Relaxed structures from a DFT study of Nb on Ca's site in CaF2 (Fm-3m)

They can include metastable forms and reference structures, such as a clean host or a free molecule. Learned potentials proposed many of the starting structures, and made any amorphous part.

A periodic cell (Ca19F40Nb, charge +3), relaxed in r2SCAN with forces of up to 0.18 eV/Å left:
60
Lattice="-2.7192 5.4383 8.1575 8.1575 5.4383 2.7192 -8.1575 5.4383 -2.7192" pbc="T T T"
F -6.647 6.342 -1.691
F -4.244 4.066 -1.324
F -4.117 6.829 -1.296
Nb -0.001 0.032 0.001
Ca -2.77 2.787 0.006
Ca 0 5.44 0
Ca -2.745 8.091 0.04
Ca -5.367 5.449 0.102
F -1.581 10.043 0.909
F -0.8 1.413 1.195
F -6.806 6.826 1.235
F 0.712 9.524 1.236
F 1.41 3.995 1.358
F -4.048 4.085 1.431
F -1.359 4.105 1.429
F 1.398 6.786 1.353
F -1.351 6.887 1.43
F -4.077 9.458 1.362
F -4.048 6.765 1.451
Ca 2.819 5.424 2.687
Ca -5.438 8.14 2.722
Ca -2.834 10.854 2.732
Ca 0.008 2.86 2.82
Ca -2.702 5.441 2.833
Ca 0.054 7.997 2.839
F -1.371 9.493 3.884
F -1.405 12.221 3.917
F 1.379 9.493 3.994
F 1.417 4.111 4.078
F 1.476 6.749 4.099
F 4.212 6.806 4.05
F -6.8 9.458 4.079
F -4.133 9.548 4.082
F -4.195 12.187 4.059
F -4.067 6.825 4.204
F -1.311 6.783 4.244
F -1.347 4.055 4.274
F -9.299 10.043 4.525
Ca -2.724 8.297 5.342
Ca -0.014 10.879 5.326
Ca -2.771 13.433 5.317
Ca 0.118 5.416 5.428
Ca 2.721 8.165 5.438
Ca -5.535 10.861 5.473
F -1.356 9.546 6.731
F 1.332 9.523 6.729
F 1.33 12.202 6.71
F -1.367 12.327 6.73
F 1.231 6.806 6.828
F -4.127 9.435 6.801
F -4.116 12.229 6.806
F 4.061 9.493 6.883
F -3.434 14.972 6.908
F -1.913 6.855 6.971
F -4.224 6.353 7.131
Ca 2.652 10.889 8.059
Ca 0.026 13.531 8.121
Ca 0.053 8.224 8.152
F 1.526 9.504 9.484
F 1.399 12.267 9.455

A periodic cell (Ca19F40Nb, charge +1, atomic moments summing to 1.7 μB), relaxed in r2SCAN with forces of up to 0.11 eV/Å left:
60
Lattice="-2.7192 5.4383 8.1575 8.1575 5.4383 2.7192 -8.1575 5.4383 -2.7192" pbc="T T T"
F -6.876 6.724 -1.44
F -4.117 4.073 -1.347
F -4.116 6.805 -1.347
Nb 0.002 0.002 0.002
Ca -2.727 2.735 0.007
Ca -5.431 5.439 0.014
Ca 0.001 5.439 0
Ca -2.726 8.144 0.008
F -6.795 6.805 1.323
F -1.278 9.594 1.28
F 1.28 9.593 1.279
F -4.073 4.085 1.378
F -1.356 4.064 1.379
F 1.379 4.065 1.357
F -4.073 6.793 1.378
F -1.356 6.814 1.378
F 1.379 6.815 1.358
F -4.042 9.511 1.362
Ca 0.008 2.735 2.728
Ca -2.716 5.439 2.747
Ca 2.747 5.439 2.718
Ca 0.007 8.144 2.728
Ca -5.439 8.158 2.72
Ca -2.731 10.878 2.726
F 6.88 6.724 3.999
F -1.371 9.512 4.04
F 1.362 9.512 4.043
F -1.37 12.243 4.04
F -1.348 4.073 4.119
F 1.378 4.086 4.074
F -4.08 6.805 4.115
F -1.347 6.805 4.119
F 1.378 6.794 4.074
F 4.116 6.805 4.081
F -6.833 9.512 4.077
F -4.095 9.523 4.084
F -4.096 12.231 4.084
F -9.597 9.593 4.16
Ca 0.015 5.439 5.432
Ca -2.725 8.172 5.431
Ca 2.72 8.158 5.438
Ca -5.465 10.876 5.442
Ca 0 10.879 5.412
Ca -2.724 13.581 5.432
F 1.325 6.805 6.797
F -4.096 9.502 6.801
F -1.361 9.502 6.78
F 1.355 9.523 6.781
F 4.078 9.511 6.835
F 1.356 12.231 6.781
F -4.096 12.252 6.801
F -1.361 12.252 6.781
F -3.998 6.723 6.88
F -1.439 6.723 6.878
Ca 2.713 10.878 8.145
Ca 0.008 8.172 8.152
Ca 0.01 13.582 8.151
F 1.4 9.511 9.507
F 1.399 12.243 9.506
F 4.16 9.593 9.599

A periodic cell (Ca19F40Nb, charge -1), relaxed in r2SCAN:
60
Lattice="-2.7192 5.4383 8.1575 8.1575 5.4383 2.7192 -8.1575 5.4383 -2.7192" pbc="T T T"
F -6.77 6.821 -1.361
Ca -2.715 2.711 -0.002
Ca -5.455 5.438 -0.046
Ca -2.715 8.165 -0.002
F -4.088 4.08 1.344
F -1.369 4.087 1.347
F -4.088 6.797 1.344
F -1.368 6.789 1.346
F 1.352 4.087 1.354
F 4.049 4.08 1.362
F -6.794 6.796 1.351
F 1.352 6.79 1.354
F 4.049 6.796 1.362
F -4.094 9.517 1.36
F -1.389 9.496 1.362
F 1.388 9.493 1.358
Ca -0.003 2.692 2.677
Ca -2.725 5.438 2.71
Ca 2.706 5.438 2.72
Ca -5.443 8.159 2.71
Ca -0.002 8.184 2.678
Ca -2.693 10.877 2.696
F -1.357 4.07 4.038
F -4.087 6.801 4.049
F -1.357 6.806 4.039
F -9.431 9.442 4.032
F 1.35 4.072 4.069
F 1.35 6.804 4.069
F 4.063 6.798 4.079
F 6.769 6.818 4.079
F -6.767 9.518 4.068
F -4.062 9.512 4.069
F -1.352 9.515 4.079
F 1.363 9.519 4.07
F -4.063 12.241 4.069
F -1.352 12.238 4.079
Ca -0.033 5.438 5.444
Ca 2.715 8.155 5.429
Ca -5.421 10.876 5.423
Ca 0.004 10.876 5.434
Ca -2.713 8.123 5.455
Ca -2.713 13.63 5.456
F 1.39 6.797 6.787
F -4.16 6.876 6.751
F -1.275 6.871 6.751
F -6.779 9.515 6.787
F -4.072 9.532 6.789
F -1.353 9.534 6.793
F 1.364 9.516 6.792
F 4.071 9.513 6.768
F -6.779 12.237 6.787
F -4.072 12.22 6.789
F -1.353 12.218 6.793
F 1.364 12.236 6.793
Nb -2.72 5.437 8.063
Ca -2.72 10.876 8.144
Ca -0.002 8.151 8.154
Ca 2.744 10.876 8.18
Ca -0.002 13.602 8.153
F 3.996 9.437 9.469

A periodic cell (Ca19F40Nb, atomic moments summing to 0.8 μB), relaxed in r2SCAN with forces of up to 0.11 eV/Å left:
60
Lattice="-2.7192 5.4383 8.1575 8.1575 5.4383 2.7192 -8.1575 5.4383 -2.7192" pbc="T T T"
F -4.074 4.075 -1.35
F -6.794 6.753 -1.374
F -4.074 6.803 -1.35
Nb 0.001 0.001 0.001
Ca -2.711 2.701 0.001
Ca -5.424 5.439 0
Ca 0.001 5.439 0.001
Ca -2.711 8.178 0
F -1.362 9.566 1.347
F 1.363 9.565 1.345
F -4.069 4.079 1.368
F -1.359 4.071 1.361
F 1.362 4.07 1.357
F -6.791 6.796 1.352
F -4.068 6.8 1.369
F -1.359 6.808 1.361
F 1.362 6.808 1.357
F -4.078 9.518 1.367
Ca -0.001 2.696 2.7
Ca -2.71 5.439 2.731
Ca 2.73 5.44 2.715
Ca -5.437 8.161 2.72
Ca -0.001 8.183 2.701
Ca -2.727 10.878 2.732
F -1.35 4.074 4.08
F 1.365 4.074 4.065
F -4.084 6.796 4.087
F -1.35 6.804 4.08
F 1.365 6.804 4.065
F 4.08 6.799 4.087
F 6.795 6.751 4.065
F -6.797 9.517 4.072
F -4.082 9.512 4.094
F -1.368 9.513 4.078
F 1.367 9.521 4.072
F -9.512 9.565 4.093
F -4.082 12.242 4.094
F -1.367 12.242 4.079
Ca 0.01 5.439 5.427
Ca 2.72 8.156 5.439
Ca -5.447 10.877 5.444
Ca -0.007 10.877 5.428
Ca -2.716 8.134 5.458
Ca -2.717 13.62 5.458
F -4.081 6.752 6.813
F -1.355 6.751 6.812
F 1.36 6.798 6.792
F -4.08 9.508 6.802
F -1.359 9.509 6.798
F 1.351 9.517 6.79
F 4.074 9.52 6.806
F -4.079 12.246 6.802
F -1.358 12.246 6.798
F 1.352 12.238 6.791
Ca -0.006 8.139 8.158
Ca 2.707 10.876 8.158
Ca -0.006 13.616 8.158
F 1.356 9.514 9.51
F 4.077 9.564 9.532
F 1.357 12.242 9.509

A periodic cell (Ca19F40Nb, charge +2, atomic moments summing to 0.9 μB), relaxed in r2SCAN with forces of up to 0.14 eV/Å left:
60
Lattice="-2.7192 5.4383 8.1575 8.1575 5.4383 2.7192 -8.1575 5.4383 -2.7192" pbc="T T T"
F -6.705 6.412 -1.594
F -4.198 4.073 -1.328
F -4.104 6.829 -1.323
Ca -2.734 2.749 0.017
Ca -2.72 8.129 0.004
Ca -5.38 5.445 0.072
F -1.49 9.94 1.067
F -0.986 1.48 1.157
F 0.949 9.421 1.184
F -6.8 6.825 1.264
F 1.398 3.978 1.35
F -4.05 4.072 1.413
F -1.357 4.149 1.421
F 1.392 6.734 1.362
F -4.054 6.775 1.414
F -1.353 6.904 1.404
F -4.075 9.469 1.364
Ca 2.793 5.41 2.697
Ca -5.441 8.144 2.717
Ca -2.801 10.862 2.739
Ca -0.001 2.801 2.771
Ca -2.716 5.457 2.796
Ca 0.044 8.059 2.79
F -1.371 9.49 3.947
F 1.377 9.508 4.01
F -1.402 12.226 3.967
F 1.388 4.103 4.07
F 1.443 6.774 4.081
F 4.178 6.794 4.066
F -6.807 9.468 4.074
F -4.113 9.539 4.087
F -4.16 12.213 4.075
F -1.351 4.056 4.204
F -4.08 6.824 4.166
F -1.321 6.785 4.183
F -9.403 9.913 4.345
Ca 0.079 5.43 5.421
Ca -2.723 8.234 5.386
Ca 2.718 8.162 5.437
Ca -0.007 10.892 5.353
Ca -2.762 13.504 5.371
Ca -5.515 10.85 5.461
F 1.33 9.512 6.739
F -1.363 9.582 6.734
F 1.333 12.209 6.74
F 1.268 6.793 6.809
F -4.117 9.423 6.802
F -4.111 12.18 6.794
F -1.367 12.335 6.75
F 4.062 9.507 6.857
F -4.154 6.44 7.008
F -1.707 6.902 6.975
F -3.698 14.879 6.952
Nb -2.717 5.451 8.148
Ca 0.017 8.181 8.132
Ca 2.665 10.879 8.083
Ca -2.722 10.878 8.154
Ca -0.002 13.566 8.151
F 1.471 9.512 9.483
F 1.387 12.263 9.479

A periodic cell (Ca19F40Nb, charge +3), relaxed in r2SCAN with forces of up to 0.11 eV/Å left:
60
Lattice="-2.7192 5.4383 8.1575 8.1575 5.4383 2.7192 -8.1575 5.4383 -2.7192" pbc="T T T"
F -4.223 4.039 -1.322
F -4.276 6.794 -1.305
Ca -2.758 2.805 0.006
Ca -0.009 5.439 -0.002
Ca -2.796 8.05 0.048
Ca -5.343 5.413 0.172
F 0.856 1.59 0.937
F -0.942 9.287 0.887
F -6.804 6.804 1.226
F 1.413 6.917 1.34
F 1.231 10.149 1.341
F -1.35 3.958 1.42
F 1.426 4.16 1.357
F -1.367 6.714 1.435
F -3.958 9.512 1.362
F -4.037 4.09 1.45
F -4.059 6.784 1.482
Ca 2.836 5.464 2.682
Ca -0.002 8.068 2.748
Ca -5.449 8.159 2.716
Ca 0.043 2.835 2.792
Ca -2.693 5.413 2.84
Ca -2.903 10.904 2.82
F 6.783 6.167 3.938
F -1.427 9.525 3.892
F -1.407 12.279 3.936
F 1.476 4.097 4.049
F 1.442 6.787 4.026
F 1.345 9.474 3.997
F 4.147 6.847 4.076
F -6.937 9.512 4.074
F -4.216 9.537 4.105
F -4.182 12.227 4.129
F -4.093 6.805 4.2
F -1.333 6.839 4.215
F -1.314 4.085 4.261
Ca 0.162 5.465 5.335
Ca -0.047 10.855 5.313
Ca 2.709 8.159 5.437
Ca -2.784 8.271 5.362
Ca -2.74 13.509 5.406
Ca -5.573 10.903 5.473
F -1.389 9.398 6.732
F 1.296 9.528 6.702
F -1.374 12.154 6.717
F 1.321 12.221 6.67
F 1.27 6.846 6.8
F -4.164 9.595 6.798
F -4.15 12.351 6.815
F -1.379 6.178 6.925
F 4.07 9.475 6.874
F -3.626 7.007 7.192
F -1.784 14.734 7.263
Ca 2.606 10.853 7.986
Ca 0.017 8.245 8.148
Ca 0.059 13.487 8.101
F 1.483 9.478 9.476
F 4.184 10.121 9.529
F 1.531 12.233 9.458
Nb 5.424 10.872 10.87

A periodic cell (Ca19F40Nb, charge -1), relaxed in r2SCAN with forces of up to 0.19 eV/Å left:
60
Lattice="-2.7192 5.4383 8.1575 8.1575 5.4383 2.7192 -8.1575 5.4383 -2.7192" pbc="T T T"
F -6.796 6.808 -1.336
Ca -2.718 2.676 -0.021
Ca -5.467 5.434 -0.029
Ca -2.734 8.164 -0.023
Nb -0.047 10.836 -0.015
F -4.1 4.07 1.321
F -1.39 4.072 1.327
F 4.009 4.071 1.345
F -4.093 6.813 1.32
F -1.387 6.766 1.335
F 4.024 6.799 1.342
F -4.143 9.52 1.349
F 1.321 4.074 1.353
F -6.814 6.795 1.363
F 1.329 6.778 1.355
F -1.471 9.439 1.432
F 1.39 9.481 1.413
Ca -0.032 2.691 2.688
Ca -2.743 5.431 2.686
Ca 2.684 5.434 2.703
Ca -5.465 8.156 2.705
Ca -0.026 8.175 2.683
Ca -2.724 10.873 2.694
F -1.393 4.071 4.03
F -4.109 6.792 4.032
F -1.388 6.797 4.04
F -9.486 9.476 3.997
F 1.315 4.071 4.066
F 1.326 6.802 4.066
F 4.032 6.798 4.071
F 6.736 6.826 4.122
F -6.803 9.518 4.06
F -4.091 9.511 4.065
F -1.376 9.514 4.103
F 1.341 9.518 4.089
F -4.099 12.233 4.065
F -1.382 12.235 4.097
Ca -0.047 5.437 5.427
Ca -2.738 8.127 5.438
Ca 2.693 8.157 5.423
Ca -5.455 10.867 5.429
Ca -0.022 10.869 5.439
Ca -2.746 13.613 5.445
F -4.141 6.824 6.72
F 4.051 9.518 6.746
F -1.36 6.806 6.75
F 1.347 6.793 6.783
F -6.798 9.51 6.777
F -4.094 9.511 6.777
F -1.382 9.51 6.8
F 1.33 9.507 6.797
F -6.798 12.241 6.785
F -4.096 12.203 6.779
F -1.379 12.212 6.793
F 1.331 12.24 6.795
Ca -0.053 8.125 8.147
Ca -2.745 10.868 8.145
Ca -0.06 13.618 8.149
Ca 2.696 10.872 8.159
F 3.971 9.442 9.411

A periodic cell (Ca38F78Nb, charge +3), relaxed in r2SCAN:
117
Lattice="-8.1575 5.4383 8.1575 -8.1575 -8.1575 5.4383 8.1575 5.4383 8.1575" pbc="T T T"
Ca -2.857 0.014 2.858
F 1.387 1.377 3.94
F -1.374 -1.352 3.959
F -1.364 1.393 3.969
F -4.063 -4.064 4.082
F -4.112 -1.385 4.107
F -4.12 1.37 4.124
Ca 0.002 -0.001 5.402
Ca -2.705 2.727 5.427
Ca 2.728 2.73 5.44
Ca -5.371 -5.352 5.452
Ca -2.703 -2.722 5.468
Ca -5.464 -0.041 5.451
F -7.274 -6.587 6.366
F -1.343 1.363 6.725
F 1.359 1.363 6.718
F -6.769 -4.072 6.812
F -4.057 -4.074 6.798
F -6.824 -1.36 6.798
F -4.071 -1.361 6.793
F -1.337 -1.362 6.793
F -4.051 1.348 6.788
F -6.769 1.354 6.781
F -4.201 4.074 6.77
F -1.406 4.1 6.791
F 1.398 4.096 6.795
F 4.173 4.056 6.788
F -7.218 3.874 7.258
Ca -5.459 -2.677 8.141
Ca -2.701 0.002 8.116
Ca -5.356 2.619 8.138
Ca 0.003 2.75 8.105
Ca -8.13 -5.319 8.238
Ca -8.155 0.024 8.174
Ca -2.755 5.435 8.159
F -9.088 3.88 9.074
F 6.809 6.189 9.401
F -4.119 -4.088 9.469
F -9.498 -4.038 9.529
F -6.793 -4.028 9.547
F -9.504 -1.334 9.523
F -6.797 -1.279 9.525
F -4.106 -1.336 9.486
F -4.057 1.34 9.511
F -1.361 1.377 9.457
F 1.35 1.383 9.464
F -6.788 1.518 9.539
F -4.17 4.058 9.528
F -1.388 4.075 9.493
F 1.414 4.076 9.5
F 4.214 4.075 9.535
F -6.888 4.703 9.49
F -1.377 -1.361 9.616
F -9.541 1.37 9.563
Ca -2.85 -2.734 10.736
Ca -0.017 0.103 10.772
Ca 0.002 5.393 10.85
Ca -8.15 -2.667 10.906
Ca -10.867 -0.002 10.891
Ca -5.435 0.022 10.886
Ca -2.715 2.722 10.863
Ca 2.716 2.695 10.867
Ca -8.171 2.628 10.972
Ca -5.297 5.425 11.024
F -3.932 -1.357 12.215
F -12.305 -1.341 12.227
F 1.365 1.204 12.213
F -1.385 1.346 12.187
F -4.103 1.374 12.235
F 1.356 4 12.225
F -6.78 4.059 12.181
F -1.349 4.054 12.233
F -1.343 6.762 12.226
F 1.356 6.756 12.214
F -1.269 -3.491 12.273
F -9.537 -1.355 12.262
F -6.736 -1.353 12.254
F -9.514 1.349 12.292
F -6.804 1.342 12.281
F -4.038 4.06 12.278
F -4.029 6.806 12.288
F -0.91 -1.175 12.633
Ca 0.019 8.053 13.525
Ca -5.396 -2.717 13.596
Ca -8.152 -0.026 13.644
Ca -2.786 0.088 13.579
Ca -5.447 2.715 13.637
Ca -0.001 2.695 13.58
Ca -2.682 5.418 13.62
F -1.352 1.235 14.947
F -12.376 -1.361 14.977
F -9.57 -1.377 14.962
F -6.768 -1.376 14.957
F -4.006 -1.335 14.973
F -9.502 1.357 15.018
F -6.799 1.358 15.037
F -4.077 1.372 14.953
F -6.815 4.08 14.959
F -4.073 4.078 14.959
F -1.331 4.078 14.956
F -4.082 6.78 14.962
F -1.353 6.918 14.967
Ca -10.871 -0.009 16.322
Ca -5.438 -0.009 16.319
Ca -8.155 2.722 16.349
Ca -2.682 2.739 16.293
Ca -5.453 5.437 16.281
Ca -2.792 8.055 16.338
Nb 0 10.874 16.312
F -4.029 1.35 17.628
F -4.036 4.095 17.635
F -4.109 6.776 17.684
F -9.523 1.328 17.763
F -6.774 1.348 17.82
F -6.784 4.098 17.754
Ca -5.295 2.733 18.892
F -6.825 3.464 20.483

A periodic cell (Ca38F78Nb, charge +1, atomic moments summing to 1.7 μB), relaxed in r2SCAN:
117
Lattice="-8.1575 5.4383 8.1575 -8.1575 -8.1575 5.4383 8.1575 5.4383 8.1575" pbc="T T T"
Nb 0 -0.001 0
F -1.276 -1.276 1.279
Ca -2.732 -0.001 2.736
F -1.361 -1.36 4.044
F -1.36 1.366 4.04
F 1.364 1.364 4.037
F -4.078 -4.079 4.08
F -4.079 -1.362 4.08
F -4.077 1.358 4.078
Ca -5.424 -5.425 5.44
Ca -2.719 -2.72 5.447
Ca -5.44 -0.007 5.437
Ca 0.001 0.001 5.429
Ca -2.718 2.722 5.435
Ca 2.721 2.722 5.436
F -6.883 -6.881 6.716
F -6.796 -4.113 6.798
F -4.082 -4.079 6.802
F -6.806 -1.36 6.799
F -4.08 -1.359 6.797
F -1.353 -1.36 6.799
F -6.796 1.393 6.797
F -4.083 1.362 6.796
F -1.359 1.36 6.776
F 1.36 1.36 6.778
F -4.117 4.077 6.793
F -1.373 4.084 6.795
F 1.374 4.084 6.794
F 4.118 4.077 6.797
F -6.882 4.16 6.881
Ca -2.718 0.002 8.148
Ca 0.001 2.724 8.144
Ca -8.157 -5.42 8.174
Ca -5.44 -2.711 8.159
Ca -8.157 0.01 8.159
Ca -5.425 2.705 8.157
Ca -2.727 5.438 8.158
Ca 2.728 5.439 8.158
F -6.881 4.161 9.436
F -9.515 -4.069 9.515
F -6.798 -4.07 9.516
F -4.078 -4.076 9.516
F -4.078 -1.356 9.518
F -1.362 -1.359 9.549
F -9.515 -1.338 9.519
F -6.797 -1.338 9.517
F -9.518 1.401 9.521
F -6.796 1.401 9.524
F -4.078 1.36 9.514
F -1.358 1.358 9.509
F 1.361 1.358 9.507
F -4.116 4.075 9.52
F -1.371 4.074 9.51
F 1.373 4.076 9.513
F 4.119 4.076 9.52
Ca -8.156 -2.707 10.883
Ca -2.733 -2.717 10.862
Ca -10.876 0.003 10.88
Ca -5.438 0.003 10.881
Ca 0.002 0.015 10.856
Ca -8.158 2.704 10.898
Ca -2.718 2.715 10.873
Ca 2.72 2.716 10.874
Ca -5.423 5.435 10.892
Ca -0.001 5.426 10.871
F -12.274 -1.357 12.234
F -9.529 -1.357 12.241
F -6.786 -1.356 12.244
F -4.04 -1.356 12.234
F -1.36 1.317 12.23
F 1.362 1.318 12.233
F -9.517 1.361 12.247
F -6.798 1.361 12.246
F -4.078 1.359 12.24
F -6.795 4.077 12.205
F -4.078 4.075 12.236
F -1.36 4.056 12.237
F 1.359 4.057 12.235
F -4.078 6.795 12.238
F -1.358 6.789 12.238
F 1.358 6.787 12.239
F -1.275 -1.442 12.319
Ca -8.158 -0.006 13.61
Ca -2.732 0.013 13.597
Ca -5.438 2.717 13.605
Ca 0.001 2.709 13.595
Ca -2.717 5.43 13.595
Ca 0 8.139 13.581
F -1.273 -1.442 14.873
F -12.274 -1.358 14.957
F -9.531 -1.366 14.96
F -6.784 -1.366 14.959
F -4.039 -1.358 14.961
F -1.36 1.325 14.957
F -9.517 1.359 14.976
F -6.797 1.359 14.978
F -4.074 1.357 14.958
F -6.804 4.079 14.955
F -4.077 4.078 14.957
F -1.351 4.078 14.955
F -4.075 6.798 14.952
F -1.36 6.832 14.956
F -1.274 9.6 15.038
Ca -10.877 -0.003 16.319
Ca -5.438 -0.003 16.319
Ca -8.157 2.718 16.325
Ca -2.716 2.726 16.317
Ca -5.438 5.439 16.307
Ca -2.732 8.143 16.313
F -9.521 1.355 17.716
F -6.796 1.353 17.714
F -4.079 1.361 17.676
F -6.795 4.079 17.709
F -4.078 4.081 17.674
F -4.078 6.798 17.674
Ca -5.425 2.72 19.018
F -6.88 3.995 20.476

A periodic cell (Ca38F78Nb, atomic moments summing to 0.8 μB), relaxed in r2SCAN:
117
Lattice="-8.1575 5.4383 8.1575 -8.1575 -8.1575 5.4383 8.1575 5.4383 8.1575" pbc="T T T"
Nb 0 0 0
F -1.353 -1.311 1.355
Ca -2.729 -0.002 2.722
F -4.083 -4.084 4.08
F -4.083 -1.361 4.084
F -1.365 -1.361 4.071
F -4.081 1.36 4.08
F -1.363 1.36 4.072
F 1.364 1.36 4.071
Ca -5.454 -5.455 5.438
Ca -2.724 -2.723 5.44
Ca -5.443 0.001 5.441
Ca 0.002 -0.003 5.431
Ca -2.717 2.719 5.44
Ca 2.717 2.718 5.438
F -6.805 -6.847 6.792
F -6.794 -4.095 6.8
F -4.085 -4.083 6.798
F -6.806 -1.36 6.799
F -4.081 -1.359 6.797
F -1.359 -1.359 6.798
F -6.795 1.376 6.792
F -4.085 1.363 6.799
F -1.359 1.357 6.794
F 1.36 1.357 6.796
F -6.81 4.128 6.806
F -4.082 4.076 6.793
F -1.359 4.078 6.798
F 1.361 4.077 6.798
F 4.083 4.078 6.795
Ca -8.154 -5.453 8.142
Ca -5.443 -2.72 8.155
Ca -8.158 0.019 8.157
Ca -2.723 0.004 8.158
Ca -5.454 2.737 8.155
Ca 0 2.714 8.162
Ca 2.723 5.438 8.16
F -9.515 -4.083 9.511
F -6.799 -4.082 9.513
F -4.082 -4.079 9.515
F -9.515 -1.353 9.516
F -6.799 -1.352 9.514
F -4.085 -1.356 9.515
F -1.363 -1.356 9.523
F -9.52 1.376 9.519
F -6.794 1.377 9.52
F -4.084 1.366 9.513
F -1.36 1.353 9.521
F 1.361 1.351 9.52
F -6.804 4.128 9.506
F -4.083 4.077 9.52
F -1.361 4.077 9.517
F 1.359 4.077 9.52
F 4.082 4.075 9.52
Ca -8.156 -2.722 10.873
Ca -2.727 -2.716 10.869
Ca -10.875 0.005 10.877
Ca -5.44 0.006 10.877
Ca -0.002 -0.014 10.893
Ca -8.156 2.734 10.861
Ca -2.717 2.713 10.876
Ca 2.718 2.714 10.876
Ca -5.43 5.436 10.884
Ca -0.001 5.44 10.881
F -12.24 -1.356 12.233
F -9.517 -1.358 12.233
F -6.797 -1.359 12.237
F -4.075 -1.358 12.233
F -1.354 -1.41 12.247
F -1.363 1.342 12.233
F 1.362 1.343 12.234
F -9.518 1.368 12.234
F -6.798 1.366 12.232
F -4.074 1.353 12.24
F -6.794 4.075 12.23
F -4.072 4.075 12.238
F -1.358 4.071 12.239
F 1.358 4.072 12.237
F -4.075 6.798 12.238
F -1.358 6.801 12.24
F 1.357 6.802 12.243
Ca -10.881 -2.719 13.594
Ca -8.158 0.005 13.591
Ca -2.703 -0.017 13.597
Ca -5.435 2.715 13.595
Ca 0 2.7 13.596
Ca -2.715 5.439 13.598
Ca -0.003 8.172 13.611
F -1.348 -1.409 14.948
F -12.24 -1.359 14.958
F -9.519 -1.359 14.955
F -6.798 -1.359 14.955
F -4.075 -1.357 14.96
F -1.362 1.343 14.961
F -9.517 1.362 14.957
F -6.798 1.362 14.959
F -4.073 1.356 14.954
F -6.798 4.078 14.955
F -4.077 4.078 14.956
F -1.352 4.079 14.954
F -4.073 6.802 14.955
F -1.364 6.814 14.953
F -1.353 9.566 14.961
Ca -10.875 0.001 16.315
Ca -5.441 0 16.314
Ca -8.159 2.722 16.322
Ca -2.714 2.718 16.313
Ca -5.434 5.442 16.313
Ca -2.704 8.174 16.316
F -9.521 1.359 17.682
F -6.794 1.359 17.681
F -4.077 1.359 17.673
F -6.793 4.08 17.683
F -4.074 4.08 17.67
F -4.075 6.802 17.673
Ca -5.428 2.72 19.032
F -6.805 4.03 20.398

A periodic cell (Ca38F78Nb, charge +2, atomic moments summing to 0.9 μB), relaxed in r2SCAN:
117
Lattice="-8.1575 5.4383 8.1575 -8.1575 -8.1575 5.4383 8.1575 5.4383 8.1575" pbc="T T T"
F -1.35 -1.108 1.129
Ca -2.765 0.014 2.763
F -1.361 -1.356 3.996
F -1.371 1.385 4.023
F 1.362 1.38 3.97
F -4.069 -4.062 4.07
F -4.08 -1.35 4.083
F -4.091 1.367 4.087
Ca -5.397 -5.389 5.425
Ca -2.716 -2.712 5.449
Ca -5.447 -0.008 5.438
Ca -0.001 0.008 5.414
Ca -2.724 2.732 5.437
Ca 2.723 2.729 5.422
F -6.805 -7.035 6.551
F -9.273 -6.853 6.705
F 1.356 1.368 6.739
F -6.798 -4.153 6.793
F -4.083 -4.068 6.789
F -6.811 -1.356 6.794
F -4.081 -1.354 6.792
F -1.35 -1.355 6.795
F -6.799 1.444 6.792
F -4.084 1.359 6.798
F -1.361 1.364 6.759
F -4.123 4.076 6.785
F -1.372 4.097 6.79
F 1.394 4.094 6.786
F 4.161 4.08 6.786
F -6.807 4.32 7.036
Ca -5.445 -2.7 8.149
Ca -2.717 0.004 8.139
Ca 0 2.74 8.12
Ca -8.171 -5.364 8.207
Ca -8.156 0.024 8.156
Ca -5.398 2.68 8.163
F -7.036 4.15 9.436
F -4.089 -4.077 9.499
F -9.518 -4.042 9.522
F -6.802 -4.049 9.52
F -4.078 -1.36 9.506
F -9.514 -1.301 9.517
F -6.797 -1.324 9.511
F -6.788 1.412 9.533
F -4.07 1.354 9.515
F -1.356 1.37 9.487
F 1.362 1.373 9.479
F -9.517 1.469 9.526
F -4.159 4.075 9.52
F -1.393 4.077 9.501
F 1.371 4.079 9.5
F 4.122 4.077 9.52
F -1.361 -1.354 9.59
Ca -2.766 -2.723 10.826
Ca 0.013 0.061 10.801
Ca -8.156 -2.682 10.889
Ca -10.877 0.02 10.876
Ca -5.435 0.001 10.881
Ca -8.145 2.667 10.944
Ca -2.719 2.708 10.868
Ca 2.721 2.727 10.863
Ca -5.393 5.432 10.918
Ca 0 5.409 10.856
F -6.787 -1.352 12.248
F -12.319 -1.346 12.228
F -9.55 -1.348 12.243
F -4.037 -1.348 12.224
F -1.358 1.257 12.218
F 1.37 1.315 12.213
F -4.08 1.366 12.244
F -1.357 4.028 12.23
F -6.786 4.08 12.199
F -4.071 4.07 12.235
F 1.36 4.052 12.231
F -4.076 6.792 12.239
F -1.362 6.768 12.221
F 1.353 6.776 12.225
F 1.115 -1.429 12.305
F -9.513 1.358 12.261
F -6.794 1.354 12.265
F -1.356 -1.608 12.465
Ca -0.014 8.09 13.537
Ca -10.895 -2.715 13.592
Ca -5.419 -2.714 13.592
Nb -0.001 -2.716 13.593
Ca -8.157 -0.012 13.627
Ca -2.76 0.045 13.602
Ca -5.441 2.719 13.617
Ca 0.001 2.704 13.587
Ca -2.712 5.418 13.592
F -4.082 6.801 14.94
F -1.371 6.833 14.949
F -9.529 -1.369 14.957
F -6.763 -1.367 14.958
F -3.996 -1.35 14.962
F -12.28 -1.346 14.959
F -1.37 1.331 14.956
F -9.517 1.364 14.986
F -6.802 1.361 15.009
F -4.082 1.364 14.963
F -6.812 4.083 14.952
F -4.079 4.082 14.953
F -1.343 4.082 14.951
F -1.119 9.577 15.042
Ca -10.88 -0.003 16.309
Ca -5.437 0 16.325
Ca -8.16 2.721 16.332
Ca -2.712 2.746 16.312
Ca -5.441 5.446 16.288
Ca -2.758 8.123 16.3
F -9.53 1.345 17.727
F -4.077 1.373 17.667
F -6.786 4.087 17.707
F -4.071 4.094 17.667
F -4.081 6.8 17.662
F -6.797 1.348 17.773
Ca -5.395 2.734 18.985
